DFT results

1. BaPbNCl [Pmm2]: r2SCAN cell parameter a 3.801 Å, lattice parameter b 5.680 Å, unit-cell parameter c 5.063 Å, theoretical density 5.985 g/cm3, mean nearest-neighbour (NN) spacing 2.614 Å, minimum first-shell coordination distance d_min of Pb 2.324 Å
2. Mg4RhPd2Ag [R-3m]: r2SCAN mean density of states in a window of roughly ±0.2 eV centred on EF 0.417 states/eV per atom
3. Cd5ZnS2Te4 [Cm]: r2SCAN CBM effective mass 0.11 m0
4. PdGeO3 [C2/m]: HSE06 onset energy of strong light absorption (abs. coeff. 10/μm) 4.368 eV, R at 589 nm 13.65 %, n at 589 nm 2.172, k (589 nm) 0.000, n at 193 nm 3.067, k (193 nm) 1.135
5. Ba3SnO4 [Pmm2]: PBEsol (remark: doubtful) hole eff. mass (directional harmonic avg.) 0.878 m0
6. K2GeF6 [P-3m1], biaxially strained by -1.2% in the (0001) plane: PBEsol lowest zone-centre optic mode frequency (negative when imaginary) 76.94 cm^-1, average high-frequency dielectric constant 2.118, long-wavelength index of refraction (isotropic average) 1.455, optical birefringence (extraordinary minus ordinary) -0.013; vs lab value: unstrained K2GeF6 (P-3m1): refractive index 1.381 (single crystal, at 589 nm, along c)
7. NbPt3 [Pm-3m]: TM E_form -0.51 eV/atom
8. Pb5SnZnSe7 [R3m]: MACE-MPA-0 (machine-learned potential) atomic volume 28.4 Å3/atom
9. Cu5Fe [Cmmm]: r2SCAN (remark: doubtful: two programs disagree under PBEsol) theoretical density 8.861 g/cm3, cell parameter a 3.601 Å, lattice parameter b 10.98 Å, mean distance between the copper site and the 12 closest atoms 2.545 Å
10. δ-Ni2Al3 [P-3m1]: HSE06 mean density of states in a window of roughly ±0.2 eV centred on EF 0.205 states/eV per atom, modulus of rigidity (Hill average) 97.59 GPa, VRH Young's modulus 238.4 GPa, c11 265.5 GPa, c12 88.14 GPa, c13 67.60 GPa; vs lab value: Young's modulus 224 GPa
11. Ca3ZnO [Pm-3m]: HSE06 (remark: doubtful) polycrystalline transverse sound velocity 3.542 km/s, Debye temperature derived from elastic moduli 411.1 K
12. Sb8Se5STe6 [Cm], +1.5% uniaxial strain along [100]: rev-vdW-DF2 atomic volume 29.8 Å3/atom
13. CuNiO2 [Pmmm], -1% axial strain in the [010] direction: HISS mean density of states in a window of roughly ±0.4 eV centred on EF 0.214 states/eV per atom
14. MnFe2PtPd2 [C2/m]: PET-OMat-S (machine-learned potential) B0 161 GPa
15. C24H12 [P21/c], at 6 GPa: r²SCAN+D3(BJ) atomic volume 7.7 Å3/atom; vs lab value: C24H12 (P21/c) at ambient pressure: volume 9.85 Å³/atom (diffraction)
16. Ir3Ge4 [R-3m]: r2SCAN atomic volume 16.7 Å3/atom